Cd2ZnCl6 in P-3m1 by DFT (LDA) → volume per atom 21.9 Å3/atom
R-phase bismuth ferrite by DFT-HSE06 → computed lowest direct band-gap energy E$_{dir}$ 3.345 eV, maximum local spin moment 4.130 μ_B; vs measured: ordered moment 3.9 μB (for Fe, give or take 0.2, including the spin that spreads onto neighbouring oxygen, at 5 K, by inelastic neutron scattering, on a single crystal)
potassium copper manganese fluoride KCuMnF$_{6}$ in P$\bar{1}$, #2 by PBE+U → net magnetization 0.00 μB per atom
ordered CdSe$_{0.5}$S$_{0.5}$ in P$\bar{4}$m2, #115, (001) in-plane biaxial strain of +1.5% by SCAN (remark: doubtful: the result may have an error that comes from the set-up or the analysis; without LO-TO splitting) → top zone-centre optical mode 277 cm-1
nickel copper antimonide NiCu$_{8}$Sb$_{3}$ in I$\bar{4}$m2, #119, uniaxial strain ε = +0.5% along [001] by PET-MAD-S 1.6 (machine-learned potential) → volume per atom 14.2 Å3/atom
Ti$_{3}$CN$_{2}$ in P$\bar{3}$m1, #164 by DFT-PBE → ΔE$_{f}$ -1.48 eV atom⁻¹
zinc-blende gallium nitride in F$\bar{4}$3m, #216, at p = 10 GPa by DFT-HSE06 → computed lowest direct band-gap energy E$_{dir}$ 3.406 eV; vs measured: GaN (zincblende, F-43m) at ambient pressure: band gap 3.3 eV (0 K, direct)
Zn2Sn2C3 in R3m, on the lattice of Zn2Ge2C3 by DFT-PBE → computed E$_{g}$ 0.00 eV
lead hafnium titanium oxide Pb$_{3}$HfTi$_{2}$O$_{9}$ in Cm, #8 by DFT-PBEsol → average distance from the Hf site to its 6 nearest neighbors 2.072 Å
Fe2PtNi9 in P4/mmm by DFT-PBE → net magnetization 0.93 μB per atom
GaB$_{3}$N$_{2}$P$_{2}$ in Pmm2, #25 by HSE03 → computed E$_{g}$ 1.00 eV
Sr$_{2}$OBr$_{2}$ in Cmmm, #65 by DFT-PBE → mass per unit volume 4.247 g/cm^3, nearest-neighbor distance averaged over all atoms 2.819 Å, lattice parameter a 5.565 Å, lattice constant b 13.75 Å, lattice parameter c 3.587 Å, average distance from the Sr site to its 2 nearest neighbors 2.448 Å